Computed values

tetragonal N₃Sc₂Y (I4/mmm, no. 139), point defect C_N (next to 5 Sc and 1 Y), on 1 of 15 sublattice sites; mBJ; net spin moment of the cell 1 μB; largest spin moment on one atom 0.352 μB
cubic NbO₄Sr₃ (Pm3̄m, no. 221); r2SCAN; density of states within about 0.4 eV of the Fermi level 0.512 states/eV per atom
orthorhombic ordered AlP₀.₆As₀.₄ (Imm2, no. 44); PBEsol (remark: without LO-TO splitting); highest zone-center phonon 435 cm-1
SrHfCO (R3m); PBE; formation energy -1.5 eV/atom
GaSe, two-dimensional structure; PBE; electron affinity 4.0 eV
monoclinic ordered LiMg₀.₅Zn₀.₂₅Cd₀.₂₅Ag₂ (P2/m, no. 10); r2SCAN (remark: doubtful: it includes the strain energy of another functional's geometry); formation energy -0.2 eV/atom
CoNi₃Si₄, (100)-oriented film, thickness: approx. 8 Å, indexing: ordered cell, substitution: Ge for outermost Si; RPBE; work function 4.6 eV
orthorhombic AlLaO₃ (Imma, no. 74), point defect Zn_Al, 25% Zn substitution; r2SCAN; calculated widest gap near the Fermi level 4.237 eV; calculated gap between filled and empty levels 0.000 eV [measured: undoped AlLaO3 (R-3c): band gap = 5.6 eV (single crystal, optical measurement)]
cubic Co₂NTa₄ (Fd3̄m, no. 227), neutral point defect Cᵢ, supercell size: 28 atoms; PBE; largest shift of a host atom 0.091 Å
LiSbSe2 (P21/m), (010) surface, 8.6 Å film; PBE; ionization potential 5.1 eV
cubic AlB₃P₄ (P4̄3m, no. 215); PBE (remark: doubtful); static dielectric constant 10
tetragonal Al₂IrRh (P4/mmm, no. 123), (110) slab, 8.4 Å thick film; optB88-vdW (remark: doubtful: it includes the strain energy of another functional's geometry); surface energy 1.9 J/m2
InGaN2 (Pmc21); SevenNet-0 (machine-learned potential); formation energy -0.2 eV/atom
FIPb, point defect Au_Pb in a sheet, +1.5% in-plane biaxial strain, 1 in 8 substituted; HSE06 (remark: doubtful: the moment doesn't fit the electron count, so bands are partly filled on this k-mesh); calculated widest gap near the Fermi level 1.415 eV; calculated gap between filled and empty levels 0.000 eV; net spin moment of the cell 0.500 μB; largest spin moment on one atom 0.142 μB
WAlN2 (P3m1), (11-20) surface, 4.5 Å film; PBE (remark: doubtful: it includes the strain energy of another functional's geometry); surface energy 1.7 J/m2
orthorhombic ordered W₀.₅Mo₀.₅Ge₀.₅Si₁.₅ (Amm2, no. 38), (010) slab, 4.6 Å thick film; PBE; density of states within about 0.2 eV of the Fermi level 0.713 states/eV per atom